Q: What does r2SCAN+rVV10 give for Cl6 Cs2 Na1 Np1 (space group #225)?
A: The enthalpy of formation is -2.40 eV per atom.
Experimentally, Cl6 Cs2 Na1 Np1 (Fm-3m) has a formation enthalpy of -2217.2 kJ/mol (298.15 K).

Task: estimate the r2SCAN+D3 result for Cu2 K1 S4 V1 (space group #40).
Answer: total magnetic moment per atom 0.00 Bohr magnetons per atom

Task: estimate the r2SCAN+rVV10 result for Co1 Fe2 Ni1 Se8 (space group #3).
Answer: largest atomic magnetic moment 1.26 Bohr magnetons, volume magnetization μ0M 0.17 T, abs((N_↑ − N_↓)/(N_↑ + N_↓)) at EF 99 % and energetic preference for ferromagnetism over the lowest-lying alternative ordering 13 meV per magnetic atom

Q: What does HSE06 hybrid DFT give for Na1 Sc1 Sn1 (space group #62)?
A: The computed band-gap energy is 0.89 eV.

Q: What does r2SCAN+rVV10 give for NbSeSCl2 (space group C2/m)?
A: The total magnetic moment per atom is 0.00 Bohr magnetons per atom.

Task: estimate the HSE06 hybrid DFT result for Ac1 Mg1 P1 Te1 (space group #14).
Answer: computed band-gap energy 1.29 eV

Q: What does DFT (PBEsol) give for NaInF4 (space group I41/amd) (compare: structure)?
A: The V0 (PBEsol) is 12.10 Å³/atom and the E_f (PBEsol) is -2.594 eV per atom.

Task: estimate the r2SCAN+U result for rhombohedral iron(III) sulfate.
Answer: average volume per atom 12.9 Å³/atom
As measured, it has a volume of 12.75 Å³/atom (diffraction).